[CHGNet 0.3.0+D3(BJ) (machine-learned potential)] Ta2O5 [#63]: volume = 14 Å³/atom; vs observed: Ta2O5 (Pmmm): volume 12.73 Å³/atom (diffraction)
[PBE] ZrHg3 [#221]: volume = 22 Å³/atom; vs observed: volume 20.79 Å³/atom (diffraction)
[r2SCAN] L12 Pd3Au: volume = 16 Å³/atom
[PBEsol] ZrSi3C4 [#156]: volume = 12 Å³/atom